With r2SCAN, we obtain for Cs2SnHgCl6 (R-3) a static dielectric constant of 20.8.
With LDA, we obtain for ordered Mg0.25Cd0.75Se (P-43m) (remark: doubtful) a static dielectric constant of 9.8.
Calculations on barium hexafluorostannate (BaSnF6) (Fm-3m) (+1.6% biaxial strain in the (001) plane) with PBEsol yield a static dielectric constant of 5.1.
Calculations on ordered Mg0.2Zn0.8Se (I-4m2) (-4.5% biaxial strain in the (001) plane) with PBEsol yield a static dielectric constant of 9.5.
With r2SCAN, we obtain for LuSb2O4Cl (P4/mmm) (+1.6% biaxial strain in the (100) plane) a static dielectric constant of 43.3.
Calculations on ordered Ga0.25Al0.25In0.5N (Pc) with PBEsol (remark: doubtful) yield a static dielectric constant of 11.6.
With PBEsol, we obtain for Mg2GeSe4 (I-42m) a static dielectric constant of 8.3.
With PBEsol, we obtain for barium aluminate (BaAl2O4) (C2) (-2.4% uniaxial strain along [001]) a static dielectric constant of 11.7.
With PBEsol, we obtain for orthorhombic lanthanum tantalate (-2.4% biaxial strain in the (010) plane) a static dielectric constant of 40.8. In the lab, unstrained LaTaO4 (monoclinic P21/c) shows a static permittivity of 21.2 (ceramic, 300 K, infrared reflectivity fit).
Calculations on CsAlTe2 (C2/c) with PBEsol yield a static dielectric constant of 9.0.
With r2SCAN, we obtain for ZnGa2SeSTe2 (P1) (-3% biaxial strain in the (100) plane) a static dielectric constant of 10.7.
With PBEsol, we obtain for ordered Mg0.25Cd0.25Zn0.5S (Cm) (+0.8% biaxial strain in the (001) plane) a static dielectric constant of 8.7.
With r²SCAN+D3(BJ), we obtain for SrAgO2 (C2/m) (-1.2% uniaxial strain along [001]) (remark: doubtful) a static dielectric constant of 18.1.
Calculations on NiAs-type magnesium telluride (P6_3/mmc) (+3% shear strain between [1-100] and [11-20]) with LDA yield a static dielectric constant of 18.9. When unstrained MgTe (β, wurtzite, P63mc) is measured, the static permittivity is 6.1.
Calculations on CaAl2Ge2O8 (P-3) with r2SCAN yield a static dielectric constant of 6.9.
With r2SCAN, we obtain for BeInAlTeSe3 (P1) (at 1.5 GPa) a static dielectric constant of 9.5.
Calculations on Ba3La4O9 (R3) with PBEsol yield a static dielectric constant of 30.3.
With r²SCAN+D3(BJ)-ATM, we obtain for TeSeO6 (R-3) (+2.4% uniaxial strain along [0001]) a static dielectric constant of 17.5.
Calculations on bismuth(III) selenide (Bi2Se3) (P2_1/m) (-4.5% biaxial strain in the (100) plane) with PBEsol (remark: doubtful) yield a static dielectric constant of 43.5. Experiment gives unstrained Bi2Se3 (rhombohedral tetradymite, R-3m) a static permittivity of 113 (in the basal plane).
With r²SCAN+D3(BJ)-ATM, we obtain for Cd2Zn3S3Se2 (Imm2) a static dielectric constant of 9.2.
Calculations on strontium metavanadate (SrV2O6) (C2/m) (+2.4% biaxial strain in the (010) plane) with PBEsol yield a static dielectric constant of 20.1.
With r2SCAN, we obtain for K2NiF4-type Rb2MgF4 (I4/mmm) a static dielectric constant of 5.6.
With PBEsol, we obtain for Li2CdSnS4 (I-42m) (+1.5% biaxial strain in the (001) plane) a static dielectric constant of 8.5.
Calculations on CuAg2C3N3S3 (Cm) (+2.4% biaxial strain in the (001) plane) with r2SCAN yield a static dielectric constant of 6.7.